r²SCAN+rVV10 predicts that Mg₇Si₂As₂ in Fd3̄m, #227 has a volume of 22.1 Å³/atom.

r2SCAN gives Rb₂PbTi₂O₆ in I4/mmm, #139 a volume of 15.5 Å³/atom.

r2SCAN gives CeLuSb₂ in R3̄m, #166 a volume of 31.0 Å³/atom.

r2SCAN predicts that L12-ordered CoPd₃ has a volume of 14.2 Å³/atom.

r2SCAN gives ScMo₃ in P4/nmm, #129 a volume of 17.5 Å³/atom.

HSE06 predicts that ZnBeSi₂N₄ in Pmn2₁, #31 has a volume of 9.2 Å³/atom.

r²SCANh predicts that AuCd₁₆Ge₈Si₈P₃₁ in P1, #1 has a volume of 21.9 Å³/atom.

r²SCAN+rVV10 predicts that chalcopyrite CdSnP₂ has a volume of 25.2 Å³/atom.

r2SCAN gives CoSb₂ in P2₁/c, #14 a volume of 20.1 Å³/atom.

r²SCAN+rVV10 gives PtTe₅ in P2/m, #10 a volume of 29.1 Å³/atom.

r²SCAN+rVV10 predicts that Bi₂O₃ in Fd3̄m, #227 has a volume of 17.5 Å³/atom. Experimentally, Bi2O3 (P-421c) has a volume of 16.91 Å³/atom (diffraction).

r²SCAN+U predicts that Sr₉Ti₆O₂₀(O₂) in P2/m, #10 has a volume of 13.7 Å³/atom.

r2SCAN predicts that Na₃SF in Pm3̄m, #221 has a volume of 16.8 Å³/atom.

r²SCAN0 predicts that Ba35PtO36 in Amm2 has a volume of 20.2 Å³/atom.

r2SCAN gives Ni₉OsPt₂ in C2/m, #12 a volume of 11.7 Å³/atom.

r²SCAN+rVV10 gives BiSbS₃ in Pnma, #62 a volume of 24.8 Å³/atom.